SrCdAsF in P4/nmm, tetragonal
functional: HSE06@PBE
theoretical band gap: 1.73 eV

CrNbSe4 in Cmmm
functional: DFT-PBEsol
theoretical band gap: 0.00 eV

CuInBr4 in C2/m, monoclinic
functional: PBE+D3(BJ)
theoretical band gap: 0.36 eV

MoSe2 (molybdenum diselenide), 2D sheet
functional: GLLB-SC
theoretical band gap: 2.17 eV

Sb2SeTe2 in R3m
functional: GW (G₀W₀@PBEsol)
theoretical band gap: 0.19 eV
measured: Sb2SeTe2 (alloy, R-3m): band gap = 0.38 eV (4.2 K, infrared transmission)

Sc2GaAlO6 in Cm, +1.2% biaxial strain in the (100) plane
functional: DFT-PBEsol
theoretical band gap: 3.79 eV

Hf3N4 (hafnium(IV) nitride) in I-43d, cubic
functional: HSE06@PBE
theoretical band gap: 2.99 eV
measured: Hf3N4 (cubic Th3P4 type, I-43d): band gap = 1.8 eV (nearly direct; spectroscopy combined with theory, soft X-ray spectroscopy)

ScInO3 in R32, rhombohedral
functional: PBE0
theoretical band gap: 5.21 eV

ordered In0.25Ga0.75N in P-4m2, tetragonal, -1.2% (001) biaxial strain
functional: DFT-PBE
theoretical band gap: 0.98 eV
measured: In0.25Ga0.75N (alloy, wurtzite, P63mc): band gap = 2.71 eV (film, spectroscopic ellipsometry)

rock salt lithium bromide in Fm-3m, cubic, at p = 10 GPa
functional: RPBE
theoretical band gap: 5.87 eV
measured: LiBr (NaCl structure, Fm-3m) at ambient pressure: band gap = 7.95 eV

CoPt3GeSi3 in Pm, monoclinic, (010) in-plane biaxial strain of +2%, no out-of-plane cell relaxation
functional: DFT-PBE
theoretical band gap: 0.00 eV

RuTa2NbO8 in Cmmm, orthorhombic
functional: DFT-PBEsol
theoretical band gap: 0.00 eV

orthorhombic tridymite (silica) in C222_1, orthorhombic
functional: DFT-HSE06
theoretical band gap: 7.34 eV
measured: SiO2 (phase not stated): band gap = 9.0 eV (300 K)

TiTaRuCu in F-43m, cubic
functional: DFT-PBE
theoretical band gap: 0.00 eV

Ge2Al2Te5 in P-3m1, trigonal, cell parameters taken from Ge2Ga2Te5
functional: rev-vdW-DF2
theoretical band gap: 0.00 eV

Mn2Ni2N in Cmmm, orthorhombic
functional: PW91
theoretical band gap: 0.00 eV

AuAg7InPb in Pm
functional: DFT (LDA)
theoretical band gap: 0.00 eV

SnGeO4 in P-421m
functional: DFT-PBE
theoretical band gap: 0.30 eV

ordered LiCl0.75Br0.25 in Cmmm, orthorhombic
functional: revPBE
theoretical band gap: 5.38 eV

ordered Mg0.5Zn0.5O in Pmmn, orthorhombic
functional: DFT (LDA)
theoretical band gap: 2.02 eV
measured: Mg0.5Zn0.5O (alloy, P63mc): band gap = 4.5 eV (film)

SrBaTi2O6 in P4/mmm, +1% biaxial strain in the (001) plane
functional: RPBE
theoretical band gap: 1.79 eV
measured: Ba0.5Sr0.5TiO3 (alloy, Pm-3m): optical gap = 3.05 eV (film, spin-coated at 5500 rpm on Si, annealed at 850 C, Tauc plot from reflectance)

wurtzite boron phosphide in P6_3mc, hexagonal
functional: HSE03
theoretical band gap: 1.44 eV
measured: BP (zincblende, F-43m): band gap = 2.1 eV (300 K)

ordered W0.5Mo0.5S2 in Pm, monoclinic, +0.75% (001) biaxial strain
functional: rev-vdW-DF2
theoretical band gap: 0.87 eV
measured: unstrained W0.5Mo0.5S2 (alloy, P63/mmc): band gap = 1.4 eV (photoluminescence at ambient conditions)

NbCSi in Fdd2, orthorhombic, at p = 1.5 GPa
functional: AM05
theoretical band gap: 0.00 eV